First-principles data

Compound & Symmetry & System & Method & Remark & Result & measured \\
\hline
Hg3Zn5S5Se3 & P3m1, No. 156 & -2.4% biaxial strain in the (0001) plane & DFT-r2SCAN & - & volume per atom 22.3 Å³/atom & - \\
InGa2AlN2As2 & Pm & - & HISS & - & volume per atom 17.0 Å³/atom & - \\
BaYNi2Si2 & P4mm, No. 99 & - & PBEsol+DMFT & - & maximum dynamically screened moment of a d shell in the paramagnetic state 0.054 μB; largest instantaneous d-electron local moment 0.978 μB; mass enhancement m*/m 1.119 & - \\
CrIr2Zn & Cmmm, No. 65 & - & DFT-PBEsol & - & electronic density of states near the Fermi level (within about 0.4 eV) 0.725 states/eV per atom; highest phonon frequency at q = 0 for the cell used in the calculation 293.8 cm^-1 & - \\
Ba2CuZnGe2 & P-6m2 & on the lattice of Ba2CuZnSn2 & TM & - & electronic density of states near the Fermi level (within about 0.2 eV) 0.648 states/eV per atom & - \\
CaRu2GeAs & I4mm, No. 107 & - & optB86b-vdW & - & electronic density of states near the Fermi level (within about 0.2 eV) 0.561 states/eV per atom & - \\
6H-ZnS & - & - & DFT-r2SCAN & - & static dielectric constant 8.5 & ZnS (F-43m): static permittivity 8.32 (experimental value quoted from earlier work) \\
Heusler TiCo2Al & Fm-3m & +3.6% biaxial strain in the (001) plane & DFT-PBEsol & - & electronic density of states near the Fermi level (within about 0.2 eV) 0.603 states/eV per atom; average Fermi velocity 2.550 10⁵ m/s; DOS spin polarization near E_F 26.94 %; highest spin moment of any atom 0.524 μB; E(ε) − E(0) 27.88 meV atom⁻¹; mean biaxial stress (tension positive) 9.930 GPa & unstrained TiCo2Al (Fm-3m): ordered moment 0.35 μB (for Co) \\
La4Hf & R-3m & at 2 GPa & optB88-vdW & - & calculated band gap 0.00 eV & - \\
GaBP2 & R3m, No. 160 & +1% biaxial strain in the (0001) plane & PET-OMAD-S+D3(BJ) (machine-learned potential) & - & E(ε) − E(0) 2.294 meV atom⁻¹; mean biaxial stress (tension positive) 2.318 GPa & - \\
Li3Mg2BiO6 & C2/m, No. 12 & - & DFT-PBEsol & - & E_f -1.99 eV per atom & - \\
Sr2Ca2SbBiO & I4mm, No. 107 & +1% uniaxial strain along [001] & DFT-r2SCAN & - & E(ε) − E(0) 0.627 meV atom⁻¹; uniaxial stress (+ tensile, − compressive) 0.698 GPa & - \\
Mg4GeSn & R-3m, No. 166 & - & DFT-r2SCAN & - & E_f -0.29 eV per atom & - \\
CuGa2AsS2 & I-4m2, No. 119 & - & DFT-PBEsol & - & highest phonon frequency at q = 0 for the cell used in the calculation 344.6 cm^-1 & - \\
HgBeZn2S2Se2 & P2 & +1.5% shear strain between [001] and [010] & DFT-HSE06 & without LO-TO splitting & highest-frequency Γ mode without LO–TO splitting 469 cm^-1 & - \\
ZnAl2GeN4 & I-42m & - & DFT-HSE06 & - & calculated lowest direct bandgap 4.246 eV & - \\